Simulation summary

cubic SrTiO3 (Pm-3m) (-1% uniaxial strain along [110]) was studied in PBEsol (remark: without LO-TO splitting), where its highest optical phonon frequency at Γ equals 548 cm^-1. Experimentally, unstrained SrTiO3 (cubic perovskite, Pm-3m) has a highest zone-centre phonon of 546.1 cm⁻¹ (single crystal, 300 K, FTIR reflectivity).
Sn₂Pt₂S₇Se (P3m1) was studied in HSE06@PBE, where its calculated electronic band gap equals 1.08 eV.
Within MACE-MPA-0 (machine-learned potential), Sc₁₀Ge₃Si₃ (P-62m) (remark: without LO-TO splitting) is found to have a highest optical phonon frequency at Γ of 297 cm^-1.
RbMn3NbO9 (Pmn21) was studied in r2SCAN, where its net magnetization equals 0.64 μB/atom.
InAgO (Cmme) (at 9 GPa) was studied in PBEsol, where its calculated electronic band gap equals 0.00 eV.
Within PBE, InGaScAlO₆ (Cm) (+3% uniaxial strain along [010], other dimensions held) is found to have an energy relative to the unstrained structure of 8.932 meV per atom and a uniaxial stress (tension positive) of 7.826 GPa.
Within PBE, alpha-PbO2-type stannic oxide (Pbcn) is found to have a density of 6.764 g cm⁻³, a mean nearest-neighbour distance of 2.064 Å, an a-axis lattice constant of 4.789 Å, a lattice parameter b of 5.825 Å, a unit-cell parameter c of 5.305 Å and a shortest Sn nearest-neighbor distance of 2.064 Å. Experiment gives it a = 4.714, b = 5.727, c = 5.214 Å (powder, X-ray diffraction, on the paper's own axes). Experiment gives SnO2 (P42/mnm) a density of 6.95 g/cm³ (298 K).
Within LDA, HfZr₃O₈ (I-42m) is found to have a calculated electronic band gap of 4.08 eV.
Within PBE+D3(BJ), sodium tetrabromogallate (Cmcm) is found to have a volume of 33.2 Å³/atom.
Within PBEsol, Gd2CuO4 (I4/mmm) is found to have an a-axis lattice constant of 3.858 Å, a unit-cell parameter c of 11.78 Å, a density of 8.370 g cm⁻³ and a mean nearest-neighbour distance of 2.118 Å. In experiments on it, a = 3.89, c = 11.85 Å (tetragonal).
Within PET-OMAD-S (machine-learned potential), Ge3N4 (P31c) (+2% biaxial strain in the (10-10) plane) is found to have a volume of 12.8 Å³/atom.
Ti2SnMoS8 (C2/m) was studied in PBEsol, where its volume equals 19.8 Å³/atom.
Within PBE, Y2Mn2O7 (Fd-3m) (spins ferromagnetic) is found to have a net magnetization of 0.55 μB/atom. In the lab, Y2Mn2O7 (Fd-3m) shows a saturation moment per atom of 0.4818 μB (powder, 5 K, magnetization versus field).
Within MACE-MPA-0 (machine-learned potential), GaAlN2 (P3m1) (-1.5% uniaxial strain along [1-100]) is found to have an energy relative to the unstrained structure of 2.176 meV per atom and a uniaxial stress (tension positive) of -4.144 GPa.
Within PBE+D3(BJ), elemental selenium (Pmma) (-1.5% biaxial strain in the (001) plane) is found to have a volume of 22.4 Å³/atom. When unstrained Se (P21/c) is measured, the volume is 28.47 Å³/atom (173 K, diffraction).
Within SCAN, TiV₂NbO₈ (Cmm2) (-3% uniaxial strain along [001]) is found to have a net magnetization of 0.25 μB/atom.